First-principles data

Task: estimate the DFT-PBE result for K2Na2Au3 [P6/mmm].
Answer: crystal density 6.45 g/cm³, decomposition energy ΔE_d (compound minus competing phases) 84 meV atom⁻¹, E_coh 2.07 eV per atom and N(E_F) 0.31 per eV per atom

Task: estimate the r²SCAN+rVV10 result for MnP-type NiSi [Pnma].
Answer: formation enthalpy -0.5 eV per atom
In experiments on NiSi (Pnma), the formation enthalpy is -20.5 kcal/mol (298 K, listed as formation energy).

Task: estimate the DFT-PBE result for NpPd3 [Pm-3m].
Answer: V/N 18 Å³ per atom
Experiment gives it a volume of 17.17 Å³/atom (diffraction).

Q: What does DFT (r2SCAN) give for Ba2MgF6 [P63mc]?
A: The net magnetic moment μ is 0.0 μB/atom.